DFT results

* ScTaS4 (P2/m), +2.4% biaxial strain in the (100) plane: rVV10 volume 22.2 Å³ per atom
* Co<sub>7</sub>Mn (Fm-3m), at p = 9 GPa: SevenNet-l3i5 (machine-learned potential) volume 10.0 Å³ per atom
* PrNi5 (P6/mmm), +2.4% biaxial strain in the (0001) plane: GGA-PBEsol volume 13.4 Å³ per atom; vs measured: unstrained PrNi5 (P6/mmm): volume = 14.12 Å³/atom (diffraction)
* C<sub>5</sub>Ti<sub>3</sub>WZr (R3m): PET-MAD-S 1.6 (machine-learned potential) volume 10.8 Å³ per atom
* Cu<sub>2</sub>NiO<sub>4</sub>Sn (P2/m), parallel spin configuration: GGA-PBEsol volume 12.0 Å³ per atom
* In3Ga4N3As4 (R3m): GGA-PBEsol volume 19.5 Å³ per atom
* PdZr<sub>3</sub> (Pm-3n): HISS volume 20.5 Å³ per atom
* trigonal MgPbSrH6 (P3m1): PET-OMAD-S+D3(BJ) (machine-learned potential) volume 11.3 Å³ per atom